Simulation summary

r2SCAN+rVV10 run on LaY4BiO10 (space group P21/c), spin polarisation off finished: calculated least direct gap = 1.91 eV
DFT (r2SCAN) run on Cu4ZrTi2O8(010) (space group P2/m) (remark: may be polar) finished: surface energy = 1.2 J/m2
DFT (r2SCAN) run on K2Na4PI3(01-11) (space group P-3m1) finished: surface energy = 0.2 J/m2
DFT (r2SCAN) run on Al2SbAs (space group I-42d) finished: density = 4.01 g/cm³, energy above competing phases = 20 meV/atom, cohesive energy = 3.58 eV/atom
DFT (r2SCAN) run on W5Si (space group P4/mmm) finished: shear modulus = 89.6 GPa, Young's modulus = 244 GPa
r2SCAN+rVV10 run on Bi2SnS5 (space group C2/m) finished: volume = 24 Å³/atom
r2SCAN+rVV10 run on AlO(NO3) (space group P-1) finished: formation energy = -1.5 eV/atom
DFT (r2SCAN) run on Ca2SiO4 (calcium orthosilicate) (space group P4/mmm) finished: shear modulus = 117 GPa, Young's modulus = 288 GPa [lab value: Ca2SiO4 (phase not stated): Young's modulus 140 GPa]
r2SCANh run on RbCaScS3 (space group P21/m) finished: calculated least direct gap = 2.89 eV, density = 3.04 g/cm³, energy above competing phases = 36 meV/atom
HSEsol run on KNa2Sb (space group Fm-3m), anion: Sb finished: energy of hydrolysis to SbH3 = -0.10 eV per H₂O
DFT (r2SCAN) run on NaAgFe2S4 (space group Pc) finished: largest atomic moment = 3.40 μB, magnetisation = 0.00 T, lead of parallel spins over the best other order = -515 meV per magnetic atom
r2SCAN+U run on RbFeO2 (rubidium ferrite) (space group P21/c) finished: volume = 17 Å³/atom [lab value: RbFeO2 (Pbca): volume 16.86 Å³/atom (298 K, diffraction)]
DFT (r2SCAN) run on CoNi2 (space group P-3m1) finished: largest atomic moment = 1.99 μB, magnetisation = 1.21 T, size of the spin polarisation at Fermi level = 72 %, lead of parallel spins over the best other order = 29 meV per magnetic atom
DFT (r2SCAN) run on ThC (thorium(IV) carbide) (space group P63/mmc) finished: shear modulus = 45 GPa, Young's modulus = 121 GPa
DFT (r2SCAN) run on Y3B2 (space group Pmmm) finished: density = 4.63 g/cm³, energy above competing phases = 48 meV/atom, cohesive energy = 5.28 eV/atom, states at Fermi level = 0.64 per eV per atom
r2SCAN+U run on Ni3GeO5 (space group R-3m) finished: formation energy = -1.5 eV/atom
DFT (r2SCAN) run on Tc2O3 (technetium(III) oxide) (space group R-3c) finished: volume = 10 Å³/atom
r2SCAN+rVV10 run on Mn3Se2S (space group P-3m1) finished: volume = 19 Å³/atom
r2SCAN+rVV10 run on CrHfO5 (space group P41212) finished: volume = 15 Å³/atom
DFT (r2SCAN) run on FeAl2Sb3 (space group P3m1) finished: density = 4.56 g/cm³, energy above competing phases = 206 meV/atom, cohesive energy = 3.23 eV/atom
r2SCAN+rVV10 run on ScGa2CrSe6 (space group Cm) finished: volume = 24 Å³/atom
DFT (r2SCAN) run on YScZrO5 (space group P21/c) finished: formation energy = -3.8 eV/atom
DFT (r2SCAN) run on UNb3 (space group P21/m), spin polarisation off finished: volume = 18 Å³/atom
hybrid DFT (HSE06) run on LiCd2AlTe4 (space group I-4) finished: calculated band gap = 2.3 eV
HSE06+D3 run on Au2O3Se3S (space group P21/m) finished: magnetic moment = 0.0 μB/atom
DFT (PBEsol) run on W3MnC4 (space group P-6m2) finished: shear modulus = 275 GPa, Young's modulus = 668 GPa
r2SCAN+U run on LuCuO3 (space group P212121) finished: calculated band gap = 0.4 eV
DFT (r2SCAN) run on Fe2Co2B (space group Pmma) finished: largest atomic moment = 3.01 μB, magnetisation = 1.97 T, size of the spin polarisation at Fermi level = 10 %, lead of parallel spins over the best other order = 129 meV per magnetic atom [lab value: Fe2Co2B (amorphous): saturation magnetisation 1.499 T]
DFT (r2SCAN) run on ScFeRu2 (space group Fm-3m) finished: density = 8.64 g/cm³, energy above competing phases = 106 meV/atom, cohesive energy = 5.52 eV/atom, states at Fermi level = 0.62 per eV per atom
DFT (r2SCAN) run on Ca2Zr2N2S3 (space group C2/m) finished: density = 3.61 g/cm³, cohesive energy = 5.83 eV/atom
r2SCAN+U run on Li2Fe3O5 (space group Cmcm) finished: formation energy = -1.8 eV/atom
DFT (r2SCAN) run on ErZrSbO5 (space group P-1) finished: formation energy = -3.1 eV/atom